First-principles data

compound  space group  system  experimental value  theory  result
γ-molybdenum monocarbide  -  -  a = 2.898, c = 2.809 Å (γ, hexagonal, possibly oxygen-stabilised), density = 8.65 g/cm³ (γ, hexagonal)  PBE  unit cell dimension a 2.917 Å; lattice parameter c 2.828 Å; mass per unit volume 8.605 g/cm^3; mean nearest-neighbour (NN) spacing 2.199 Å; minimum first-shell coordination distance d_min of C 2.199 Å; longest center-to-vertex distance in the C coordination polyhedron 2.199 Å
hexagonal In2SbBr  No. 187  -  -  PBE+D3(BJ)  unit cell dimension a 4.556 Å; lattice parameter c 18.16 Å; mass per unit volume 4.386 g/cm^3; mean nearest-neighbour (NN) spacing 2.929 Å; minimum first-shell coordination distance d_min of Br 3.057 Å; longest center-to-vertex distance in the Br coordination polyhedron 3.057 Å
orthorhombic Ca2Rh3Co2B4  No. 69  -  -  PBE  unit cell dimension a 5.320 Å; lattice parameter b 9.781 Å; lattice parameter c 10.86 Å
monoclinic MnPTe3  No. 12  (001) biaxial strain, ε = -2%  -  rev-vdW-DF2  unit cell dimension a 7.170 Å; lattice parameter b 10.94 Å; lattice parameter c 6.996 Å; mass per unit volume 6.063 g/cm^3; mean nearest-neighbour (NN) spacing 2.481 Å; minimum first-shell coordination distance d_min of P 2.190 Å
orthorhombic ordered Ba0.5Sr0.5RuO3  No. 44  (001) biaxial strain, ε = +1%  -  LDA  unit cell dimension a 5.563 Å; lattice parameter b 7.860 Å; lattice parameter c 5.499 Å; mass per unit volume 7.225 g/cm^3; mean nearest-neighbour (NN) spacing 2.082 Å; minimum first-shell coordination distance d_min of Ru 1.963 Å
tetragonal Nb3Mo3C4  No. 99  external pressure of 5 GPa  -  r2SCAN  unit cell dimension a 3.115 Å; lattice parameter c 12.46 Å; mass per unit volume 8.444 g/cm^3; mean nearest-neighbour (NN) spacing 2.096 Å; minimum first-shell coordination distance d_min of C 2.042 Å; longest center-to-vertex distance in the C coordination polyhedron 2.204 Å
orthorhombic W3VS8  No. 25  uniaxial [100] strain of +1.6%  -  PBE+D3(BJ)  unit cell dimension a 3.202 Å; lattice parameter b 11.89 Å; lattice parameter c 5.445 Å; mass per unit volume 6.877 g/cm^3; mean nearest-neighbour (NN) spacing 2.380 Å; minimum first-shell coordination distance d_min of V 2.352 Å
rhombohedral Er2Fe17C3  No. 166  -  -  PBE  unit cell dimension a 8.579 Å; lattice parameter c 12.49 Å
cubic Cs2FeCdC6N6  No. 225  -  -  PBE  unit cell dimension a 10.81 Å; mass per unit volume 3.101 g/cm^3; mean nearest-neighbour (NN) spacing 1.629 Å
tetragonal GaSiTaO6  No. 102  external pressure of 7.5 GPa  -  PBE  unit cell dimension a 4.495 Å; lattice parameter c 8.722 Å; mass per unit volume 7.062 g/cm^3; mean nearest-neighbour (NN) spacing 1.829 Å
PbSnSSe  R3m  -0.8% biaxial strain in the (0001) plane  -  PBEsol  unit cell dimension a 4.154 Å; lattice parameter c 20.69 Å; mass per unit volume 7.042 g/cm^3; mean nearest-neighbour (NN) spacing 2.917 Å; minimum first-shell coordination distance d_min of Se 2.961 Å; longest center-to-vertex distance in the Se coordination polyhedron 3.028 Å
orthorhombic tin(II) oxide (SnO)  No. 36  -  a = 5, b = 5.72, c = 11.12 Å (diffraction, on the paper's own axes); SnO (tP4, P4/nmm): density = 6.45 g/cm³  rev-vdW-DF2  unit cell dimension a 4.600 Å; lattice parameter b 5.155 Å; lattice parameter c 12.12 Å; mass per unit volume 6.224 g/cm^3; mean nearest-neighbour (NN) spacing 2.162 Å
SnPtS3Se  -  ultrathin sheet  -  PBE  unit cell dimension a 3.683 Å; lattice parameter b 6.360 Å; mean nearest-neighbour (NN) spacing 2.457 Å; vertical distance between the top and bottom atoms 2.818 Å
hexagonal GaBS2  No. 187  (0001) biaxial strain, ε = -1.2%  -  rev-vdW-DF2  unit cell dimension a 3.247 Å; lattice parameter c 14.82 Å; mass per unit volume 3.550 g/cm^3; mean nearest-neighbour (NN) spacing 2.072 Å; minimum first-shell coordination distance d_min of S 2.048 Å; longest center-to-vertex distance in the S coordination polyhedron 2.258 Å
rock-salt germanium(II) telluride  -  external pressure of 4 GPa  GeTe (NaCl type, Fm-3m) at ambient pressure: density = 5.97 g/cm³ (solid at the melting point); GeTe (cubic rock-salt, Fm-3m) at ambient pressure: a = 6 Å  PBEsol  unit cell dimension a 5.785 Å; mass per unit volume 6.868 g/cm^3; mean nearest-neighbour (NN) spacing 2.893 Å; mean distance between the germanium site and the 6 closest atoms 2.893 Å
CuPt-ordered In2AsSb  R3m  -  -  PBE  unit cell dimension a 4.537 Å; lattice parameter c 22.25 Å; mass per unit volume 5.356 g/cm^3; mean nearest-neighbour (NN) spacing 2.731 Å
rhombohedral RbLuSe2  No. 166  uniaxial [0001] strain of -1.5%  unstrained RbLuSe2 (R-3m): a = 4.129, c = 23.614 Å (153 K, diffraction)  PBE  unit cell dimension a 4.179 Å; lattice parameter c 23.57 Å; mass per unit volume 5.845 g/cm^3; mean nearest-neighbour (NN) spacing 2.990 Å; minimum first-shell coordination distance d_min of Lu 2.848 Å; longest center-to-vertex distance in the Lu coordination polyhedron 2.848 Å
orthorhombic MnFePtNi  No. 65  external pressure of 4.5 GPa  -  LDA  unit cell dimension a 7.111 Å; lattice parameter b 10.01 Å; lattice parameter c 2.553 Å; mass per unit volume 13.33 g/cm^3; mean nearest-neighbour (NN) spacing 2.345 Å; minimum first-shell coordination distance d_min of Mn 2.101 Å
rhombohedral Ag3Cu3Al2  No. 166  -  -  PBE  unit cell dimension a 4.349 Å; lattice parameter c 22.03 Å; mass per unit volume 7.842 g/cm^3; mean nearest-neighbour (NN) spacing 2.569 Å
rhombohedral K2BaCo2F8  No. 166  -  -  PBE+U  unit cell dimension a 6.162 Å; lattice parameter c 21.29 Å
monoclinic RhCu2Al6  No. 12  uniaxial [100] strain of +2%  -  PBE  unit cell dimension a 8.342 Å; lattice parameter b 5.884 Å; lattice parameter c 6.603 Å; mass per unit volume 4.318 g/cm^3; mean nearest-neighbour (NN) spacing 2.507 Å; minimum first-shell coordination distance d_min of Al 2.490 Å
tetragonal InBa2NbO6  No. 123  external pressure of 4.5 GPa  -  r2SCAN  unit cell dimension a 4.109 Å; lattice parameter c 8.335 Å; mass per unit volume 6.826 g/cm^3; mean nearest-neighbour (NN) spacing 2.167 Å; minimum first-shell coordination distance d_min of Ba 2.822 Å; longest center-to-vertex distance in the Ba coordination polyhedron 3.034 Å
trigonal ordered PtS0.5Se1.5  No. 156  -  -  PBE+D3(BJ)  unit cell dimension a 3.724 Å; lattice parameter c 9.545 Å; mass per unit volume 9.547 g/cm^3; mean nearest-neighbour (NN) spacing 2.489 Å
Li2BiNbO6  Amm2  -  -  PBE  unit cell dimension a 5.889 Å; lattice parameter b 6.776 Å; lattice parameter c 7.706 Å; mass per unit volume 4.447 g/cm^3; mean nearest-neighbour (NN) spacing 1.942 Å; minimum first-shell coordination distance d_min of Nb 1.786 Å